Compound & Space group & Method & Result & experimental value \\
\hline
FeO & P321 & r²SCAN+U & formation enthalpy -1.35 eV atom⁻¹ & FeO (Fm-3m): formation enthalpy = -272 kJ/mol (powder, tabulated thermochemical value) \\
tetrarooseveltite (BiAsO$_{4}$) & - & r2SCAN & magnetization M 0.00 μB per atom & - \\